First-principles data

r²SCAN+rVV10 gives LaZrF7 (P2_1/m, no. 11) a density of 5.21 g/cm³, an energy above competing phases of 17 meV/atom and a cohesive energy of 6.10 eV/atom. GGA-PBE predicts that Nb2AsN (P6_3/mmc, no. 194) has a bulk modulus of 202 GPa. r²SCAN gives Lu2TeO6 (P-31c) a volume of 13 Å³/atom. As measured, Mn2GeS4 (Pnma) has a volume of 20.55 Å³/atom (diffraction). r²SCAN predicts that olivine Mn2GeS4 has a volume of 20 Å³/atom.